We ran r2SCAN+rVV10 on Sn8Po(CN)(SCN)7F8 [Cm] and found that its ρ is 3.61 g cm⁻³, its decomposition energy (negative if stable) is 272 meV atom⁻¹ and its cohesive energy per atom is 4.59 eV per atom.
We ran r2SCAN+rVV10 on neodymium tritelluride (NdTe₃) [Cmcm, no. 63] and found that its formation energy per atom is -1.17 eV per atom.
We ran HSE06 hybrid DFT on CdSc₂O₄ [Fd3̄m, no. 227] and found that its calculated energy band gap is 4.54 eV.
We ran r2SCAN meta-GGA on BaCaNi₃Ge₂ [Pmma, no. 51] and found that its magnetic moment per atom is 0.00 μB per atom.
When Er₆InGa₂ [Immm, no. 71] is calculated with r2SCAN meta-GGA (remark: 4f moments left out), the magnetic moment per atom is 0.00 μB per atom.
We ran HSE06 (on a learned potential's structures, which DFT didn't relax again where its forces were small, with any size correction from that potential's own relaxations, and in HSE06's lattice) on FeAlTeO₆ [P3̄1c, no. 163] (remark: here with no correction for the supercell's size) and found that its Em(V_O) along the lowest-barrier path (HSE06) is 1.96 eV.
We ran DD-r2SCANH with spin-orbit coupling on γ-silver iodide and found that its calculated energy band gap is 2.94 eV. Experimentally, AgI (F-43m) has a band gap of 2.91 eV.
We ran r2SCAN meta-GGA on the (011) SrCaAl₄O₈ surface [Imm2, no. 44] and found that its surface energy is 1.49 J m-2.
We ran HSEsol on Ag₈Ga₇AlTe₈S₈ [P1, no. 1] and found that its calculated energy band gap is 1.65 eV.
When UFeRh₂ [P4/mmm, no. 123] is calculated with r2SCAN meta-GGA, the ρ is 13.12 g cm⁻³, the decomposition energy (negative if stable) is 11 meV atom⁻¹, the cohesive energy per atom is 5.75 eV per atom and the electronic density of states at the Fermi level N(EF) is 0.81 per eV per atom.
When the (01-12) surface of NaSr2Ta3O9 [P-3m1] is calculated with r2SCAN meta-GGA, the surface energy is 1.30 J m-2.
When ZrNi4In [F-43m] is calculated with DFT (PBEsol), the mean atomic volume is 13.3 Å3/atom.
We ran HSE06 hybrid DFT on SrLa₈MgSi₆O₂₆ [P3, no. 143] and found that its calculated energy band gap is 6.41 eV.
We ran r2SCAN meta-GGA on LaCuAl₃ [I4mm, no. 107] and found that its ρ is 4.80 g cm⁻³, its decomposition energy (negative if stable) is -31 meV atom⁻¹, its cohesive energy per atom is 4.23 eV per atom and its electronic density of states at the Fermi level N(EF) is 0.27 per eV per atom.
We ran HSE06 hybrid DFT on PbZnIn₂O₆ [R3, no. 146] and found that its calculated energy band gap is 1.87 eV.
When CuGa₂Te₄ [I4̄, no. 82] is calculated with r2SCAN+rVV10, the ρ is 5.91 g cm⁻³, the decomposition energy (negative if stable) is 38 meV atom⁻¹, the cohesive energy per atom is 3.15 eV per atom and the electronic density of states at the Fermi level N(EF) is 0.51 per eV per atom.